NbS in #109; r2SCAN; resistivity at 300 K: 36 μΩ cm
Rh4ZrMg3 in #123; r2SCAN; resistivity at 300 K: 6 μΩ cm
NiZnSb2 in #164; r2SCAN; resistivity at 300 K: 18 μΩ cm
ordered Hf0.5Zr0.5B2 in #191; PBEsol; resistivity at 300 K: 5 μΩ cm
Al2Ti in #194; PBEsol (remark: doubtful); resistivity at 300 K: 35 μΩ cm
ZnNiPdSr in #160; r2SCAN (remark: doubtful); resistivity at 300 K: 17 μΩ cm
RuHfZr4 in #123; r2SCAN; resistivity at 300 K: 40 μΩ cm
HfTiZnCu in P4mm; r2SCAN; resistivity at 300 K: 23 μΩ cm
TaZr2Si2 in #127; r2SCAN; resistivity at 300 K: 15 μΩ cm
Cu2TiGe in #123; r2SCAN; resistivity at 300 K: 24 μΩ cm
AlWNb in #63; r2SCAN; resistivity at 300 K: 16 μΩ cm
GaZnCuSr in #160; PBEsol; resistivity at 300 K: 26 μΩ cm
InScMgSi in #47; PBEsol; resistivity at 300 K: 18 μΩ cm
Mo2HfSiC4 in #156; PBEsol; resistivity at 300 K: 176 μΩ cm
Ir7V in #225; r2SCAN; resistivity at 300 K: 9 μΩ cm
Ti2NbC in C2/m; PBEsol; resistivity at 300 K: 32 μΩ cm
SrCd2Al3 in P6/mmm; r2SCAN; resistivity at 300 K: 17 μΩ cm
GaCu4Lu in #65; r2SCAN; resistivity at 300 K: 10 μΩ cm
NbTa2CN2 in #44; r2SCAN; resistivity at 300 K: 28 μΩ cm
Cu3Au-type Ir3V; r2SCAN; resistivity at 300 K: 11 μΩ cm
Rh6LiSi4 in #187; PBEsol; resistivity at 300 K: 32 μΩ cm
V2HfC2 in #166; r2SCAN; resistivity at 300 K: 21 μΩ cm
TaMo2Ga in P4/mmm; r2SCAN; resistivity at 300 K: 25 μΩ cm
face-centered cubic Al, under uniaxial strain of -1.2% in the [111] direction; r2SCAN; resistivity at 300 K: 2 μΩ cm [observed: unstrained Al (Fm-3m): resistivity = 2.65 μΩ cm (polycrystal, 293 K, handbook value)]